Computed values

Cs2SrMnI6 (space group Fm-3m)
functional: MACE-MPA-0 (machine-learned potential)
V/N: 46 Å^3/atom

LiAgAl₂Se₄ (space group I4̄)
functional: HSE06
calculated direct band gap: 3.176 eV

Y2AgAl7 (space group P-4m2)
functional: rev-vdW-DF2
V/N: 20 Å^3/atom

Pb₆S₃SeTe₂ (space group C2/m), +1.8% shear deformation between [010] and [100]
functional: HSE06
calculated direct band gap: 0.924 eV
total energy per atom referenced to zero strain: 1.452 meV atom⁻¹
shear stress τ: 0.875 GPa

α-quartz GeO2 (space group P3121)
functional: r2SCAN
remark: without LO-TO splitting
highest phonon wavenumber at q = 0 (without LO–TO splitting): 944 cm^-1
lab value: highest zone-centre phonon 960 cm⁻¹ (Raman)

PbMnBr₂I₂ (space group C2/m), in the unit cell of PbCdBr₂I₂
functional: r2SCAN+D3(BJ)
net magnetic moment μ: 0.8 Bohr magnetons per atom

Cu₃AsSe₃S (space group R3m)
functional: HSE06
V/N: 21 Å^3/atom

ZnCd2C3N6 (space group C2/m), +1% biaxial strain in the (010) plane
functional: optB88-vdW
V/N: 13 Å^3/atom

PbCdSSe (space group P3m1)
functional: r2SCAN
calculated density: 6.286 g/cm³
mean NN distance: 2.631 angstrom
a: 4.267 angstrom
length of lattice vector c: 7.214 angstrom
average distance from the Cd site to its 4 nearest neighbors: 2.641 angstrom

CdCN2 (space group I-42d), +0.75% biaxial strain in the (100) plane
functional: HSE06
remark: without LO-TO splitting
highest phonon wavenumber at q = 0 (without LO–TO splitting): 2097 cm^-1

FrRbAg2Se2 (space group C2/m)
functional: HISS
V/N: 32 Å^3/atom

ZrRhPdAg (space group Pmmm)
functional: r2SCAN+SOC
V/N: 16 Å^3/atom

TiNb5C3 (space group P31m)
functional: r2SCAN+SOC
calculated band gap: 0.0 eV

In₃AlSb₄ (space group Pm)
functional: PBEsol
V/N: 33 Å^3/atom

MgZrGa₆ (space group P4/mmm)
functional: PBEsol
intrinsic resistivity at 300 K: 20 μΩ·cm

PdInAu₂Sn₂ (space group R3m)
functional: r2SCAN
formation energy per atom: -0.2 eV/atom

Sn₂PbSi (space group P6̄m2)
functional: HSE12s
lowest optical-branch frequency at the BZ center (negative for an imaginary mode): 23.21 cm^-1

ThOHBr (space group R3̄m), in the unit cell of ThOHCl
functional: rVV10
lowest optical-branch frequency at the BZ center (negative for an imaginary mode): 67.20 cm^-1

SnGeSi (space group P3m1), biaxially strained by +2% in the (0001) plane
functional: r2SCAN
lowest optical-branch frequency at the BZ center (negative for an imaginary mode): 48.32 cm^-1

WTiGe₂ (space group P6̄m2)
functional: PBEsol
intrinsic resistivity at 300 K: 16 μΩ·cm

LaScSe2O2 (space group Aea2)
functional: r2SCAN
formation energy per atom: -2.6 eV/atom

Na₂AlGaSe₄ (space group I4̄)
functional: PBEsol
V/N: 26 Å^3/atom

Mg₂LuAs₂ (space group P3̄m1)
functional: PET-OMAD-S (machine-learned potential)
C44: 39.38 GPa
ν_VRH: 0.323
longitudinal sound velocity v_l (polycrystalline): 4.017 km s⁻¹
v_t (polycrystal): 2.053 km s⁻¹
Debye characteristic temperature from elastic data: 246.0 K

LiIBr₂ (space group P6₃/mmc), [11̄00] axis strained uniaxially by +2%
functional: HSE06
calculated band gap: 1.8 eV